We ran PBEsol on Sn2Pb3Si3 (space group R3m) (-1% biaxial strain in the (0001) plane) and found that its calculated band gap is 0.00 eV.

When YAlGa4N6 (space group Cm, no. 8) is calculated with GW (G0W0 from PBEsol), the calculated band gap is 3.07 eV.

We ran GW (G0W0 from PBE) on ordered Sn0.125Si0.875 (space group P-43m, no. 215) ((001) plane strained biaxially by -1%) and found that its calculated band gap is 0.57 eV.

We ran PBE on ordered Ta1.5Nb0.5S5 (space group Pm, no. 6) and found that its calculated band gap is 0.00 eV.

When HfAgTeSe (space group R3m, no. 160) (P = 8 GPa) is calculated with PBEsol, the calculated band gap is 0.00 eV.

We ran BLYP on ordered Ta0.75Nb0.25Ru (space group Pmmm, no. 47) (P = 6 GPa) and found that its calculated band gap is 0.00 eV.

We ran HSE06@PBE on ordered Ge1.5Si1.5N4 (space group Pm, no. 6) ((100) plane strained biaxially by -0.5%) and found that its calculated band gap is 4.89 eV.

We ran HSE06@PBE on CaH2GeO4 (space group I-42d, no. 122) (P = 6 GPa) and found that its calculated band gap is 6.45 eV.

As measured, SnSSe (alloy, P-3m1) has a band gap of 1.59 eV (nanostructure, diffuse reflectance). When 1T-SnSSe (P = 1 GPa) is calculated with GW (G0W0 from LDA), the calculated band gap is 1.10 eV.

Measurements on HgSe (F-43m) find a band gap of 0.0 eV (zero-gap material). We ran r²SCAN on HgSe (space group P3221, no. 154) and found that its calculated band gap is 1.45 eV.

When Ti2NbCN2 (space group I4mm, no. 107) is calculated with r²SCAN, the calculated band gap is 0.00 eV.

Measurements on unstrained Mo3P (I-42m) find a band gap of 0 eV (a metal, no gap). When Mo3P (space group I-42m, no. 121) (+1.6% strain along the [100] axis, no transverse cell relaxation) is calculated with BLYP, the calculated band gap is 0.00 eV.